Simulation summary

## rhombohedral KAsF6 (space group R-3), +3% uniaxial strain along [11-20]
HSE06@PBE results
computed band gap: 7.3 eV

## LaIrP (space group I41md), -2.25% biaxial strain in the (110) plane
rev-vdW-DF2 results
computed band gap: 0.0 eV
lab value: unstrained LaIrP (I41md): band gap 0 eV (a metal, no gap)

## rhombohedral InTlP$_2$ (space group R3m, rhombohedral), biaxial ε$_∥$ = -1%, (11-20) plane
r2SCAN results
remark: doubtful: so small a gap may close between the k-points
computed band gap: 0.0 eV

## orthorhombic BaK$_2$Si$_4$ (space group Ima2, orthorhombic), uniaxial strain ε = +2.4% along [010]
PBE0 results
computed band gap: 2.3 eV

## orthorhombic SnTi$_2$Ba$_3$O$_9$ (space group Amm2, orthorhombic)
HSEsol results
computed band gap: 3.7 eV

## tetragonal NaLaOS (space group P4/nmm, tetragonal)
revPBE results
computed band gap: 3.3 eV

## α-Si$_3$N$_4$ (space group P31c, trigonal)
HSE06@PBE results
computed band gap: 6.1 eV
lab value: optical gap 5.6 eV (powder, diffuse reflectance edge)

## orthorhombic Al$_2$Ga$_2$AsP$_3$ (space group Fmm2, orthorhombic)
r2SCAN+D3(BJ) results
computed band gap: 1.7 eV

## rhombohedral VMn$_3$Ag$_2$O$_8$ (space group R-3m, rhombohedral)
PBE+U results
computed band gap: 0.0 eV

## CdZnSe2 (space group R3m)
PBEsol+D3 results
computed band gap: 0.9 eV
lab value: CdZnSe2 (alloy, F-43m): band gap 2.1 eV (experimental value quoted from Adachi's 2009 compilation)

## tetragonal ordered Co$_2$Sb$_{0.75}$As$_{0.25}$ (space group P4mm, tetragonal), NSP calculation
revPBE results
computed band gap: 0.0 eV

## tetragonal Al$_4$CoRh$_2$Ru (space group P4mm, tetragonal), biaxial ε$_∥$ = -2.25%, (001) plane
r2SCAN results
computed band gap: 0.0 eV

## orthorhombic ZrSi$_2$O$_6$ (space group C222, orthorhombic)
PBEsol results
computed band gap: 5.0 eV

## anti-CdI2-type W$_2$C
PBE results
computed band gap: 0.0 eV
lab value: W2C (orthorhombic, Pbcn): band gap 0 eV (metallic, no gap)

## rhombohedral CrTa$_2$C$_2$ (space group R-3m, rhombohedral), AFM stacking of FM (0001) layers
PBEsol results
computed band gap: 0.0 eV

## cubic NiPdMnGe (space group F-43m, cubic)
revTPSS results
computed band gap: 0.0 eV

## trigonal Y$_3$Si$_2$I (space group P-3m1, trigonal)
PBE results
computed band gap: 0.0 eV

## monoclinic BiSbO$_4$ (space group P2$_1$/c, monoclinic)
B3LYP results
computed band gap: 3.1 eV

## ZnIn2Se4 (space group C2)
r2SCAN results
computed band gap: 1.5 eV
lab value: ZnIn2Se4 (I-4): band gap 1.82 eV

## hexagonal La$_2$O$_3$ (space group P-3m1, trigonal)
r2SCAN results
computed band gap: 4.2 eV
lab value: band gap 6.0 eV (indirect, approximate)

## YAgSTe (space group Pmm2)
PBE0@PBE results
computed band gap: 1.6 eV

## 10H-ZnS
HSEsol results
computed band gap: 3.1 eV
lab value: ZnS (phase not stated): band gap 3.6 eV (300 K)

## monoclinic HfCl$_4$ (space group P2/c, monoclinic), biaxial ε$_∥$ = +1.5%, (001) plane
PBE0@PBE results
computed band gap: 6.2 eV

## trigonal SbGe$_2$BiSe$_5$ (space group P3m1, trigonal)
rev-vdW-DF2 results
computed band gap: 0.0 eV

## Ni2As2S3Se3 (space group R3)
optB88-vdW results
computed band gap: 0.0 eV

## GeSb2SeTe3, sheet, +1.5% biaxial strain in its plane
LDA results
remark: doubtful: the gap is so narrow that the bands may be crossed or inverted
computed band gap: 0.1 eV

## trigonal ordered In$_{0.5}$Ga$_{0.5}$P (space group P3m1, trigonal), ordering with P3m1 symmetry, 50% of pairs unlike
r2SCAN results
computed band gap: 1.2 eV
lab value: In0.5Ga0.5P (phase not stated): band gap 1.8 eV

## tetragonal SiO$_2$ (space group P4$_1$2$_1$2, tetragonal), at 4 GPa
HSEsol results
computed band gap: 7.7 eV
lab value: SiO2 (quartz, P3121) at ambient pressure: band gap 9.0 eV (approximate)

## tetragonal TaInSr$_2$O$_6$ (space group I4/m, tetragonal)
HSE06@PBE results
computed band gap: 6.1 eV
lab value: TaInSr2O6 (P21/c): band gap 3.84 eV (powder, diffuse reflectance)

## rhombohedral ordered AlAs$_{0.5}$Sb$_{0.5}$ (space group R3m, rhombohedral)
r2SCAN+rVV10 results
computed band gap: 0.9 eV

## monoclinic Sn$_2$CdO$_3$ (space group C2/m, monoclinic), uniaxial strain ε = +2.4% along [010]
HSEsol results
computed band gap: 1.9 eV

## monoclinic V$_2$Ta$_2$CN$_3$ (space group C2/m, monoclinic)
r2SCAN results
computed band gap: 0.0 eV